formula	space group	case	measured	functional	remark	result
chalcopyrite silver gallium sulfide	I-42d	-	band gap = 2.55 eV (chalcopyrite)	HISS	-	theoretical widest gap in the density of states around E<sub>F</sub> 2.788 eV; theoretical HOMO-LUMO energy gap ΔE<sub>HL</sub> 2.788 eV
Bi2In2Sb2Te9	-	Cd substituting for Bi in a sheet, 1 in 4	-	vdW-DF-cx	-	theoretical widest gap in the density of states around E<sub>F</sub> 0.391 eV; theoretical HOMO-LUMO energy gap ΔE<sub>HL</sub> 0.000 eV
NiTa2O6	P42/mnm	Ag substituting for Ta, 12.5% Ag	-	DD-RSH-CAM	-	theoretical widest gap in the density of states around E<sub>F</sub> 2.570 eV; theoretical HOMO-LUMO energy gap ΔE<sub>HL</sub> 1.818 eV; net μ<sub>spin</sub> per cell 8 Bohr magnetons; maximum local spin moment 1.850 Bohr magnetons
wolframite-type gallium tantalate	P2/c	Hf<sub>Ga</sub>, 25% Hf substitution	undoped GaTaO4 (P2/c): band gap = 4.61 eV (powder, diffuse reflectance)	N12	-	theoretical widest gap in the density of states around E<sub>F</sub> 3.311 eV; theoretical HOMO-LUMO energy gap ΔE<sub>HL</sub> 0.000 eV
Zr2SnPtSe8	P3m1	S substituting for Se (site 3 of 8), 1 in 32	-	GFN1-xTB (tight binding)	-	theoretical widest gap in the density of states around E<sub>F</sub> 0.201 eV; theoretical HOMO-LUMO energy gap ΔE<sub>HL</sub> 0.201 eV
orthorhombic calcium orthostannate (Ca<sub>2</sub>SnO<sub>4</sub>)	Pbam	Rh<sub>Ca</sub>, substitution level 1/8	undoped Ca2SnO4 (Pbam): band gap = 5.05 eV	DFT (PBEsol)	-	theoretical widest gap in the density of states around E<sub>F</sub> 0.607 eV; theoretical HOMO-LUMO energy gap ΔE<sub>HL</sub> 0.401 eV
Sc2InGaN4	Pmmm	neutral In vacancy, 32-atom cell	-	HSE06 hybrid DFT	doubtful: a missing or small moment may come from starting with too little spin, or none	theoretical widest gap in the density of states around E<sub>F</sub> 1.228 eV; theoretical HOMO-LUMO energy gap ΔE<sub>HL</sub> 0.000 eV
monoclinic sodium orthothioborate (Na<sub>3</sub>BS<sub>3</sub>)	C2/c	-	-	HSE06 hybrid DFT	-	theoretical widest gap in the density of states around E<sub>F</sub> 3.657 eV; theoretical HOMO-LUMO energy gap ΔE<sub>HL</sub> 3.657 eV